First-principles data

Ge1 Mg1 O3 [R32], -2.4% biaxial strain in the (0001) plane
functional: HSE06
calculated minimum direct energy gap: 5.124 eV
measured: unstrained Ge1 Mg1 O3 (Pbca): optical gap = 5.68 eV (polycrystal, 295 K, diffuse reflectance)